## ZnMg₂ (space group C2/m)
MACE-MPA-0 (machine-learned potential) results
volume per atom: 19.8 Å^3/atom

## AuAg2 (space group P-3m1), (0001) surface, 7.2 Å film
DFT (PBE) results
remark: doubtful
mean density of states in a window of roughly ±0.2 eV centred on E_F: 0.325 states/eV per atom

## ordered Ga₀.₅Al₀.₅B₂N₃ (space group Cm), neutral missing N atom (VN) (site 4 of 6), 36-atom simulation cell
r2SCAN+D3(BJ)-ATM results
total magnetic moment per cell: 1 μB
maximum site-projected spin moment: 0.119 μB

## TiTaCN (space group R3m), O substituting for N, 1 in 7
DFT (PBE) results
mean density of states in a window of roughly ±0.4 eV centred on E_F: 0.336 states/eV per atom

## rock-salt SrO (space group Fm-3m), (001) surface, 13.0 Å film
LAK results
remark: doubtful: it includes the strain energy of another functional's geometry
surface energy γ: 0.65 J/m2

## VSc₂ (space group P-6m2), (11-20)-oriented surface, 7.0 Å thick layer
DFT (PBEsol) results
mean density of states in a window of roughly ±0.2 eV centred on E_F: 1.227 states/eV per atom
spin polarization around the Fermi energy: -21.44 %
maximum site-projected spin moment: 2.059 μB

## L12 PtFe₃ (space group Pm-3m)
revPBE results
net spin moment: 2.13 μ_B/atom
lab value: saturation moment per atom 2.2 μB (Cu3Au (L1_2) type, ordered, extrapolated to 0 K, magnetization)

## B19 IrW, (001)-oriented surface, 9.7 Å thick layer
DFT (r2SCAN) results
vacuum work function: 5.15 eV

## O3-type sodium cobalt oxide, (11-20)-oriented surface, 4.3 Å thick layer
PBE+U results
ionization energy: 3.32 eV

## ordered Zr₀.₅Ti₀.₅N (space group P2/m), Hf substitutional on Zr (HfZr) (site 3 of 3), x_Hf = 25%
DFT (PBEsol) results
lattice parameter along the a axis: 5.370 Å
unit cell dimension b: 3.105 Å
lattice parameter c: 10.28 Å
⟨d_NN⟩ (dopant site, 6-fold coordination): 2.243 Å
atomic volume change ΔΩ/Ω_0: -0.293 %

## Y2O3 (space group R-3c), (0001) surface, 7.6 Å film
MACE-MPA-0+D3(BJ) (machine-learned potential) results
surface energy γ: 1.67 J/m2
lab value: Y2O3 (cubic, Ia-3): mean surface energy 1.66 J/m² (surface enthalpy)

## PtTaAs₂Br₂ (space group Pm), 2D form, layer count 2
DFT (PBE) results
remark: doubtful
vacuum work function: 4.74 eV

## CoAg (space group P-6m2), (11-20) surface, 9.3 Å film
DFT (PBEsol) results
vacuum work function: 4.33 eV

## ordered W₀.₅Mo₀.₅ (space group Cmme), (110)-oriented surface, 5.1 Å thick layer
DFT (PBEsol) results
vacuum work function: 4.32 eV

## Mn₃CdTe₄ (space group P-3m1)
DFT (PBE) results
remark: not the ground state
frequency of the lowest Γ-point optical mode (negative values denote imaginary frequencies): 40.56 cm^-1

## CdSb (space group Pbca), (010) surface, 12.4 Å film
LAK results
electron affinity (EA): 3.76 eV

## wurtzite-stannite copper cadmium germanium sulfide (space group Pmn2₁), Br substitutional on S (BrS) (site 2 of 3), x_Br = 12.5%
HSEsol results
remark: doubtful
total magnetic moment per cell: 0.250 μB
maximum site-projected spin moment: 0.057 μB

## Al₄Ni (space group R-3m), (10-11)-oriented surface, 4.9 Å thick layer
MACE-MPA-0 (machine-learned potential) results
surface energy γ: 1.09 J/m2

## double perovskite MoCaBa₂O₆, (110)-oriented surface, 9.0 Å thick layer
DFT (r2SCAN) results
theoretical bandgap energy: 2.21 eV

## ordered MoSSe₀.₂₅Te₀.₇₅ (space group P3m1), neutral Li interstitial defect (Liᵢ), 36-site supercell, all Δμ = 0 relative to the elemental phases
SevenNet-l3i5 (machine-learned potential) results
remark: doubtful: it includes the strain energy of another functional's geometry
E_form: -1.29 eV

## Pt₃NaB (space group P6/mmm), neutral native B interstitial (Bᵢ), 30-atom simulation cell
DFT (r2SCAN) results
maximum host-atom displacement Δr_max: 0.093 Å

## AlPb (space group C2/m), (100) surface, 5.3 Å film
DFT (PBEsol) results
mean density of states in a window of roughly ±0.2 eV centred on E_F: 0.575 states/eV per atom

## γ-CuTi (space group P4/nmm)
EAM (force field) results
volume per atom: 14.8 Å^3/atom
lab value: volume 14.22 Å³/atom (diffraction)

## 4Hc-tantalum diselenide, 2D form, layer count 4
PBE+D3(BJ) results
average nearest-neighbor distance ⟨d_NN⟩: 2.596 Å
geometric thickness (center to center of the outermost atoms): 22.05 Å
mean layer spacing: 6.225 Å